PET-OMat-S (machine-learned potential) run on lanthanum aluminate in #194 finished: volume = 14 Å³/atom; vs experiment: LaAlO3 (Pm-3m): volume 11.08 Å³/atom (diffraction)
PBE+D3(BJ) run on MoAsI in #62 finished: volume = 22 Å³/atom
GGA-PBE run on MgH2MoO5 in #2, -1% uniaxial strain along [001] finished: volume = 12 Å³/atom; vs experiment: unstrained MgH2MoO5 (P-1): volume 11.79 Å³/atom (diffraction)
MACE-MPA-0 (machine-learned potential) run on cubic germanium telluride, -3% biaxial strain in the (001) plane finished: volume = 26 Å³/atom; vs experiment: unstrained GeTe (Fm-3m): volume 26.81 Å³/atom (diffraction)
PET-OMAD-S (machine-learned potential) run on Ru2GeSi in P21, -2.25% uniaxial strain along [010] finished: volume = 13 Å³/atom
DFT-LDA run on rocksalt cesium bromide in #225 finished: volume = 44 Å³/atom
rev-vdW-DF2 run on PbSnO2 in #99, +2.4% biaxial strain in the (001) plane finished: volume = 19 Å³/atom
PET-OMat-S (machine-learned potential) run on Mg3PAs in #25, +1% biaxial strain in the (001) plane finished: volume = 24 Å³/atom
DFT-LDA run on HfCl4 in P2/c finished: volume = 24 Å³/atom; vs experiment: volume 27.35 Å³/atom (diffraction)
GGA-PBE run on PdAg4Cd2In in #166, at 4.5 GPa finished: volume = 18 Å³/atom
PET-MAD-S 1.6 (machine-learned potential) run on PbBi2Te4 in #119 finished: volume = 37 Å³/atom
PET-MAD-S 1.6 (machine-learned potential) run on cinnabar-type mercury telluride, at 0.5 GPa finished: volume = 32 Å³/atom; vs experiment: HgTe (F-43m) at ambient pressure: volume 33.50 Å³/atom (diffraction)
GGA-PBEsol run on Zn2SSe in #160 finished: volume = 21 Å³/atom
PET-OMat-S (machine-learned potential) run on Cu2Co3Ni3 in R-3m, at 20 GPa finished: volume = 10 Å³/atom
GGA-PBEsol run on Nb4As3P in P1, P1 order with 44% unlike pairs finished: volume = 17 Å³/atom
GGA-PBE run on zinc metasilicate ilmenite finished: volume = 9 Å³/atom; vs experiment: ZnSiO3 (C2/c): volume 11.05 Å³/atom (diffraction)
GGA-PBEsol run on HfTiN in #65, -1% biaxial strain in the (100) plane finished: volume = 13 Å³/atom
GGA-PBE run on tetragonal barium titanate in #99, -1.2% biaxial strain in the (001) plane finished: volume = 14 Å³/atom; vs experiment: unstrained BaTiO3 (P4mm): volume 12.85 Å³/atom (diffraction)
MACE-MPA-0 (machine-learned potential) run on TiTaC2 in #123, +1% uniaxial strain along [100] finished: volume = 11 Å³/atom
DFT-LDA run on rocksalt barium oxide in #225, at 4 GPa finished: volume = 19 Å³/atom
GGA-PBEsol run on LiZn4PBi2 in #123 finished: volume = 26 Å³/atom
GGA-PBEsol run on MgCdZn8O10 in #156 finished: volume = 12 Å³/atom
LAK run on alpha-Sn in Fd-3m, +0.5% biaxial strain in the (001) plane finished: volume = 38 Å³/atom; vs experiment: unstrained Sn (Fd-3m): volume 34.19 Å³/atom (diffraction)
PBE+U run on zircon-type gadolinium arsenate finished: volume = 14 Å³/atom
r²SCAN run on AlBP2 in #115 finished: volume = 16 Å³/atom
SevenNet-0 (machine-learned potential) run on Pt10Zn3Sn3 in #38, +1.2% biaxial strain in the (100) plane finished: volume = 17 Å³/atom
GGA-PBE run on NbW3 in #10 finished: volume = 17 Å³/atom
GGA-PBE run on Sr2BiNbO6 in #123 finished: volume = 16 Å³/atom
rev-vdW-DF2 run on HfZr2TiSe8 in #10, +0.5% biaxial strain in the (100) plane finished: volume = 24 Å³/atom
MACE-MPA-0 (machine-learned potential) run on Zr2Rh2BiSb in #160 finished: volume = 22 Å³/atom
GGA-PBEsol run on NbFeCoSi in F-43m, -3% uniaxial strain along [110] finished: volume = 12 Å³/atom
GGA-PBEsol run on TaWGe in #156 finished: volume = 17 Å³/atom